First-principles data

1. Ba2LaRuO6 (R-3), +1.5% biaxial strain in the (0001) plane, other dimensions held: HISS (remark: not the ground state) net magnetic moment 0.30 μB per atom
2. Mn₄Pd₃Ni (No. 123): LDA net magnetic moment 2.19 μB per atom
3. CrCuSe₄ (No. 10), on the lattice of CrAuSe4: r2SCAN net magnetic moment 0.00 μB per atom
4. SmYO₂Br₂ (No. 74): r2SCAN+SOC net magnetic moment 0.83 μB per atom
5. V3MoS5Se3 (P3m1), on the lattice of W3MoS5Se3: PBEsol+SOC net magnetic moment 0.20 μB per atom
6. SrMnF₆ (No. 166): HSE06 net magnetic moment 0.38 μB per atom
7. Eu₂NiPdZn₂Al₄ (No. 38): PBEsol+U net magnetic moment 1.43 μB per atom
8. AlNiF₆ (No. 148): LDA net magnetic moment 0.12 μB per atom
9. CuCrO₂ (No. 63), at 6 GPa: DD-r2SCANH net magnetic moment 0.00 μB per atom
10. MnAsS₄ (No. 12): rev-vdW-DF2 net magnetic moment 0.34 μB per atom
11. cubic CrN: WC net magnetic moment 1.23 μB per atom
12. Fe2CoPd2Ni (P4mm): PBEsol net magnetic moment 1.47 μB per atom
13. tetrataenite (NiFe), +1.2% shear strain between [001] and [100]: r2SCAN net magnetic moment 1.77 μB per atom [lab value: unstrained NiFe (alloy, Fm-3m): saturation moment per atom = 1.64 μB (magnetic induction)]
14. FeCN₂ (No. 187): PBEsol net magnetic moment 0.00 μB per atom
15. Cu3Au-type MnNi₃, -2% uniaxial strain along [110]: MVS net magnetic moment 1.40 μB per atom [lab value: unstrained MnNi3 (Cu3Au type (L1_2), Pm-3m): saturation moment per atom = 1.02 μB]
16. YFe₂GeSi (No. 107), +1.5% biaxial strain in the (001) plane: HISS (remark: doubtful: the cell isn't fully relaxed) net magnetic moment 1.14 μB per atom